Calculated properties

When t-NbLaO4 is calculated with DFT-PBE, the volume is 14.4 Å³ per atom. Measurements on NbLaO4 (C2/c) find a volume of 13.95 Å³/atom (diffraction).